crystal  symmetry  system  measured  functional  remark  result
ZnSiTe3  -  nanosheet  -  GGA-PBEsol  -  lattice constant a 3.834 Å; mean distance to the nearest neighbour 2.688 Å; height between the outermost atoms 6.624 Å
chalcopyrite BeSiN2  I-42d  -  -  mBJ  -  theoretical smallest direct gap 5.103 eV
Nb2O5  I4/mmm, #139  -  Nb2O5 (orthorhombic, Pbam): band gap = 3.5 eV  TPSS  -  theoretical smallest direct gap 1.118 eV
anatase TiO2  I41/amd, #141  -  band gap = 3.29 eV (anatase)  HSE  -  theoretical band gap 3.52 eV
WC-type CrC  -  (0001) in-plane biaxial strain of -3%  -  GGA-PBE  -  lowest optical phonon at the zone centre (negative if imaginary) 584.1 cm⁻¹
MgZnO2  Pmn21, #31  ε_[001] = -2.4%, uniaxial  MgZnO2 (alloy, P63mc): band gap = 4.5 eV (film)  r²SCAN+rVV10  -  theoretical band gap 2.23 eV
eldfellite (NaFeS2O8)  -  -  -  PET-OMat-S (machine-learned potential)  -  lowest optical phonon at the zone centre (negative if imaginary) 54.52 cm⁻¹
InBN2  R3m, #160  -  -  PBE0@PBE  -  theoretical band gap 2.45 eV
W4MoN5  P-6m2, #187  -  -  revPBE  -  density of states within about 0.2 eV of the Fermi level 0.562 states/eV per atom
HfZrTi2O8  Pm, #6  -  -  r²SCAN  doubtful: it includes the strain energy of another functional's geometry  formation energy -3.46 eV per atom
Ag4PdCoSn2  Pm, #6  -  -  GGA-PBEsol  -  net magnetic moment 0.14 μB per atom
MnCoPtNi  Pmmm, #47  (001) in-plane biaxial strain of +3%  -  LDA  doubtful  energy relative to the unstrained cell 21.85 meV/atom; mean in-plane stress, positive in tension 9.808 GPa
GeSnO3  Amm2  -  -  GGA-PBE  -  longest distance from Sn to its first shell of neighbours 2.189 Å
cubic perovskite SrSnO3  -  -  -  LDA  -  Poisson's ratio (Hill average) 0.247; longitudinal speed of sound in a polycrystal 6.861 km/s; transverse speed of sound in a polycrystal 3.979 km/s; elastic Debye temperature 556.1 K
Ge3Si3N8  P-6, #174  (0001) in-plane biaxial strain of +2%  -  GGA-PBEsol  -  lattice constant a 7.990 Å; lattice constant c 2.971 Å; density 4.187 g/cm³; mean distance to the nearest neighbour 1.783 Å; shortest distance from Ge to its first shell of neighbours 1.833 Å; longest distance from Ge to its first shell of neighbours 1.881 Å
Ga3P2As  Imm2, #44  ε_[001] = +1.2%, uniaxial  -  r²SCAN  doubtful  mean electron effective mass 0.19 electron masses